| Compound | Space group | System | measured | Method | Remark | Result |
|---|---|---|---|---|---|---|
| ZrSnS2Se2 | Pm, no. 6 | - | - | PBE+D3(BJ) | doubtful | VRH shear modulus G 16.32 GPa; E_VRH 42.08 GPa; Poisson's ratio ν_H in the Hill approximation 0.289 |
| body-centered cubic tungsten (110) | - | 6.7 Å film | bulk W (Im-3m): band gap = 0 eV (a metal, no gap) | PW91 | - | calculated band gap E_g 0.0 eV |
| ilmenite sodium bismuthate (11-20) | - | 11.2 Å film | - | HSE06 | - | calculated direct band gap 2.395 eV |
| InGa2Sb2Bi (11-20) | P3m1, no. 156 | 6.7 Å film | - | PBEsol | - | WF 4.5 eV |
| ordered Ge0.2Si0.8 | R-3m, no. 166 | Mg_Si (site 4 of 4), 4.17% Mg | Ge0.2Si0.8 (alloy, amorphous): optical gap = 1.62 eV (film, hydrogenated (a-Si1-xGex:H), glow discharge) | r2SCANh | - | calculated largest energy gap near the Fermi level 0.267 eV; calculated energy gap between occupied and unoccupied states 0.000 eV |
| A15 trimolybdenum silicide | Pm-3n, no. 223 | - | - | r2SCAN | - | DOS near E_F (about ±0.4 eV) 0.446 states/eV per atom |
| AuCu3-type YSn3 | Pm-3m, no. 221 | - | - | r2SCAN | doubtful | DOS near E_F (about ±0.2 eV) 0.467 states/eV per atom; mean carrier speed at the Fermi energy 7.611 10⁵ m/s |
| In2Ga2SbP3 | R3m, no. 160 | - | - | SevenNet-l3i5 (machine-learned potential) | - | volume per atom 26 Å3/atom |
| ilmenite-type NaNbO3 | R-3 | (10-11) surface, 13.4 Å film | - | PBE | - | γ_surf 0.6 J/m² |
| gamma-gallium selenide | R3m, no. 160 | sheet, 3 layers | GaSe (R3m): band gap = 3.5 eV (film, doped, 1 layer, 77 K, Scanning tunnelling spectroscopy) | PBE0@PBE | - | calculated direct band gap 2.598 eV |
| D022 VPd3 | - | - | - | WC | - | DOS near E_F (about ±0.2 eV) 0.808 states/eV per atom; mean carrier speed at the Fermi energy 3.027 10⁵ m/s; spin polarisation of the electronic states near the Fermi level 35.92 %; maximum atom-resolved spin moment 0.698 μ_B |
| face-centered cubic gold (001) | - | 8.3 Å film | work function = 5.47 eV (fcc, single crystal, (001) face) | PBEsol | - | WF 5.2 eV |
| ZrTiC2 | R-3m | (11-20) surface, 8.0 Å film | - | PBE | - | mean nearest-neighbour (NN) spacing 2.157 angstrom; film thickness measured between the outermost atomic centers 6.342 angstrom; smallest interatomic separation 2.050 angstrom |
| Pt6GaBi | P4/mmm, no. 123 | Hg_Ga, 1 in 4 | - | revTPSS | - | DOS near E_F (about ±0.4 eV) 0.510 states/eV per atom |
| Ag3ClBr2 | P-3m1 | Mg substituting for Ag (next to 3 Br and 3 Cl), 1 in 12 | - | PET-OMat-S+D3(BJ) (machine-learned potential) | - | ΔE_sub -2.1 eV |
| PbSe | - | (110) film, about 13 Å thick | - | r2SCAN+rVV10 | - | calculated direct band gap 1.114 eV |
| LaSbTe (100) | P4/nmm, no. 129 | 6.5 Å film | - | PBEsol | doubtful | DOS near E_F (about ±0.2 eV) 0.871 states/eV per atom |
| Ca2NI | R-3m | (11-20) surface, 5.6 Å film | - | RPBE | doubtful: it includes the strain energy of another functional's geometry | γ_surf 0.5 J/m² |
| CaSnSiO5 | C2/c | - | - | PW91 | - | calculated largest energy gap near the Fermi level 3.201 eV; calculated energy gap between occupied and unoccupied states 3.201 eV |
| tetragonal WSi2 | I4/mmm | (110) surface, 6.8 Å film | WSi2 (I4/mmm): work function = 4.7 eV (300 K) | optB88-vdW | - | WF 4.5 eV |
| CuBiOTe | P4/nmm | F substituting for O, 1 in 8 | - | PBE | - | DOS near E_F (about ±0.4 eV) 0.163 states/eV per atom |
| ordered InP0.5Sb0.5 | - | (11-20) film, about 8 Å thick (on the ordered crystal's own axes), with As for the outermost P | - | PBE | - | WF 4.1 eV |
| WGeSi | Cm | (010) surface, 9.2 Å film | - | PBEsol | - | γ_surf 2.2 J/m² |
| W2MoTe3SSe2 | - | sheet | - | PBEsol | doubtful | effective mass of electrons 0.52 m_0 |